Task: estimate the r2SCAN+U, from the elastic constants result for Cs₅NiO₂(O₂)₂ (space group P1, #1).
Answer: longitudinal sound velocity v_l (polycrystalline average) 2.93 km s⁻¹, transverse elastic wave velocity v_t of the polycrystalline material 1.41 km s⁻¹ and Debye temperature θ_D calculated from elastic constants 156 K

Q: What does r2SCAN, from the elastic constants give for BaPbLa₂Ga₂O₈ (space group P2₁, #4)?
A: The longitudinal sound velocity v_l (polycrystalline average) is 4.79 km s⁻¹, the transverse elastic wave velocity v_t of the polycrystalline material is 2.59 km s⁻¹ and the Debye temperature θ_D calculated from elastic constants is 345 K.

Task: estimate the r2SCAN+U, from the elastic constants result for LiCoSiO₄ (space group P4₁22, #91).
Answer: longitudinal sound velocity v_l (polycrystalline average) 8.85 km s⁻¹, transverse elastic wave velocity v_t of the polycrystalline material 5.13 km s⁻¹ and Debye temperature θ_D calculated from elastic constants 823 K

Task: estimate the r2SCAN, from the elastic constants result for YNbN₂ (space group P6₃/mmc, #194).
Answer: longitudinal sound velocity v_l (polycrystalline average) 8.10 km s⁻¹, transverse elastic wave velocity v_t of the polycrystalline material 4.83 km s⁻¹ and Debye temperature θ_D calculated from elastic constants 692 K

Task: estimate the r2SCAN, from the elastic constants result for Mg₄CdS₅ (space group R3̄m, #166).
Answer: longitudinal sound velocity v_l (polycrystalline average) 6.65 km s⁻¹, transverse elastic wave velocity v_t of the polycrystalline material 3.91 km s⁻¹ and Debye temperature θ_D calculated from elastic constants 491 K

Q: What does r2SCAN, from the elastic constants give for GaAl₃O₆ (space group Cm, #8)?
A: The longitudinal sound velocity v_l (polycrystalline average) is 8.89 km s⁻¹, the transverse elastic wave velocity v_t of the polycrystalline material is 4.92 km s⁻¹ and the Debye temperature θ_D calculated from elastic constants is 758 K.

Task: estimate the r2SCAN, from the elastic constants result for AcTaO₄ (space group P2₁/c, #14).
Answer: longitudinal sound velocity v_l (polycrystalline average) 4.62 km s⁻¹, transverse elastic wave velocity v_t of the polycrystalline material 2.36 km s⁻¹ and Debye temperature θ_D calculated from elastic constants 325 K

Task: estimate the r2SCAN, from the elastic constants result for ZnGa₂SnN₄ (space group P4̄2m, #111).
Answer: longitudinal sound velocity v_l (polycrystalline average) 6.80 km s⁻¹, transverse elastic wave velocity v_t of the polycrystalline material 3.75 km s⁻¹ and Debye temperature θ_D calculated from elastic constants 530 K

Task: estimate the r2SCAN+U, from the elastic constants result for BaFe2O4 (space group P21).
Answer: longitudinal sound velocity v_l (polycrystalline average) 4.85 km s⁻¹, transverse elastic wave velocity v_t of the polycrystalline material 2.48 km s⁻¹ and Debye temperature θ_D calculated from elastic constants 326 K

Q: What does r2SCAN+rVV10, from the elastic constants give for LiIn₃GaP₃TeS (space group Imm2, #44)?
A: The longitudinal sound velocity v_l (polycrystalline average) is 4.39 km s⁻¹, the transverse elastic wave velocity v_t of the polycrystalline material is 2.35 km s⁻¹ and the Debye temperature θ_D calculated from elastic constants is 265 K.

Q: What does r2SCAN, from the elastic constants give for trirutile ZnSb₂O₆?
A: The longitudinal sound velocity v_l (polycrystalline average) is 7.02 km s⁻¹, the transverse elastic wave velocity v_t of the polycrystalline material is 3.82 km s⁻¹ and the Debye temperature θ_D calculated from elastic constants is 554 K.
When it is measured, the Debye temperature is 539 K (tetragonal trirutile, ceramic, calorimetric, heat capacity).

Task: estimate the r2SCAN, from the elastic constants result for ThNiSn (space group P6₃mc, #186).
Answer: longitudinal sound velocity v_l (polycrystalline average) 4.19 km s⁻¹, transverse elastic wave velocity v_t of the polycrystalline material 2.31 km s⁻¹ and Debye temperature θ_D calculated from elastic constants 267 K